crystal; space group; case; functional; average volume per atom [Å³ per atom]; observed
C2GeSiSn4; Pm, No. 6; P = 8 GPa; DFT (PBEsol); 19.8; -
C2Hf3S2Zr; P3m1, No. 156; -; DFT (PBEsol); 14.6; -
Cs4Na2PSb; P-6m2, No. 187; -; DFT (r2SCAN); 42.2; -
C6H11NO5; P1; +1% uniaxial strain along [010]; r²SCAN+D3(BJ); 8.0; unstrained C6H11NO5 (P1): volume 8.15 Å³/atom (150 K, diffraction)
FeGaMnW; P4222, No. 93; P = 5 GPa; DFT (r2SCAN); 12.3; -
Cd2PtSr; Cmcm, No. 63; -; PET-OMat-S (machine-learned potential); 24.8; -
Co2HfPt2Zn2Zr; P-4m2, No. 115; -; DFT (PBEsol); 14.8; -
ordered HgS0.5Se0.5; Pmmn, No. 59; -; DFT (PBEsol); 21.7; -
Ba2CuO3; Immm, No. 71; -; PET-OMat-S (machine-learned potential); 17.6; -
MoNbO6Ti; P3m1, No. 156; -; rVV10; 11.9; -
Fe3Ni5; P4/mmm; at 3 GPa; DFT (PBEsol); 10.5; -
Ba2In7Sn; P-4m2; -1% uniaxial strain along [110]; DFT (PBEsol); 29.5; -